Computed values

Formula	Symmetry	System	expt.	Functional	Remark	Volume per atom [Å^3/atom]
Au3Cu7	C2/m, No. 12	ε_[100] = +2.4%, uniaxial	-	PBEsol	-	13
C18H4Cl4As4S4	P-1	-1.5% uniaxial strain along [001]	-	r2SCAN+D4	-	16
Ca4Ti3O10	I4/mmm	-	-	r2SCAN	-	12
C10H8N2	P2_1/c, No. 14	P = 3 GPa	C10H8N2 (P21/c) at ambient pressure: volume = 10.67 Å³/atom (100 K, diffraction)	PET-MAD-S 1.6+D3(BJ) (machine-learned potential)	-	9
AlB2-type ScB2	P6/mmm, No. 191	-	volume = 10.08 Å³/atom (diffraction)	PBEsol	-	10
TaMoRh8	Cmmm, No. 65	-1% (001) biaxial strain	-	PBEsol	-	14
Ir4SiGe	Pmn2_1, No. 31	-	-	SevenNet-0 (machine-learned potential)	doubtful: it relaxed to a cell whose proportions differ from the given one's by over 8%	15
WMo2Te6	C2/m, No. 12	-	-	r2SCAN+rVV10	-	26
Nb10Si6C	P-31m	-	-	r2SCAN	-	15
gamma′-Ni3Al	-	-	-	HSE03	-	11
TaNbAsO7F	Amm2	-	-	SevenNet-l3i5 (machine-learned potential)	-	12
In7GaSb5As3	P3m1, No. 156	P = 2 GPa	-	GAM	-	33
V2Al5Fe	Cmmm, No. 65	P = 10 GPa	-	PBEsol	-	13
VW3C2N2	P3m1, No. 156	-	-	PBEsol	-	10
Pt3Ni4Si	P4/mmm	at 9 GPa	-	GAM	-	12
Rb5AgO2Se	P4/mmm	-	-	PBEsol	-	32